Calculated properties

cinnabar-type mercury monoxide / r²SCAN+rVV10 / volume: 16.0 Å³/atom [experimental value: HgO (Imm2): volume = 16.13 Å³/atom (diffraction)]
trigonal Nb2Pd (P-3m1, no. 164) / r²SCAN / volume: 17.0 Å³/atom
cubic CMgNi3 (Pm-3m, no. 221) / r²SCAN / volume: 10.8 Å³/atom
tetragonal ordered K0.5Na0.5N3 (P4/nbm, no. 125) / r²SCAN / volume: 14.3 Å³/atom
hexagonal AlBiTe3 (P63mc, no. 186) / r²SCAN+D4 / volume: 34.7 Å³/atom
tetragonal ScSn2Zr5 (I4/mmm, no. 139) / r²SCAN / volume: 22.2 Å³/atom
Li3PtSi (R3m) / GGA-PBEsol / volume: 13.5 Å³/atom
trigonal CuLuSeTe (P3m1, no. 156) / r²SCAN / volume: 24.4 Å³/atom
tetragonal Ba2H4Pd (I4/mmm, no. 139) / r²SCAN / volume: 16.5 Å³/atom
hexagonal dilithium oxide (Li2O) (P63/mmc, no. 194) / r²SCAN / volume: 7.6 Å³/atom [experimental value: Li2O (Fm-3m): volume = 8.19 Å³/atom (diffraction)]
Ba2Rh3Au (R-3m) / r²SCAN+rVV10 / volume: 20.7 Å³/atom
rhombohedral CaCeKO6Sb (R3, no. 146) / r²SCAN+rVV10 / volume: 14.1 Å³/atom
Ag2ScInF12 (P-1) / r²SCAN+rVV10 / volume: 13.7 Å³/atom
orthorhombic HgS2Ta (Pmc21, no. 26) / rev-vdW-DF2 / volume: 21.9 Å³/atom
trigonal GaHSnSr (P3m1, no. 156) / HSE / volume: 22.1 Å³/atom [experimental value: volume = 22.59 Å³/atom (diffraction)]
SrZnBr4 (I41/a) / r²SCAN+rVV10 / volume: 29.5 Å³/atom
monoclinic dilithium imide (Li2NH) (P21/m, no. 11) / r²SCAN+D3 / volume: 7.5 Å³/atom
monoclinic Ba2GaTl3 (P21/m, no. 11) / r²SCAN / volume: 32.2 Å³/atom
hexagonal AsSe3Ta3 (P63/m, no. 176) / GGA-PBEsol / volume: 20.9 Å³/atom
tetragonal zinc monoselenide (ZnSe) (P4/nmm, no. 129) / HSE06+D3 / volume: 20.9 Å³/atom [experimental value: ZnSe (F-43m): volume = 22.55 Å³/atom (diffraction)]
tI32-BaGe3 / r²SCAN / volume: 24.6 Å³/atom
tetragonal BaBr2F2Pb (P4mm, no. 99) / r²SCAN / volume: 23.9 Å³/atom
rhombohedral Br2Li4Se (R3m, no. 160) / r²SCAN+D4 / volume: 21.4 Å³/atom
hexagonal Hf2Ir3SZr3 (P63/mcm, no. 193) / r²SCAN / volume: 18.3 Å³/atom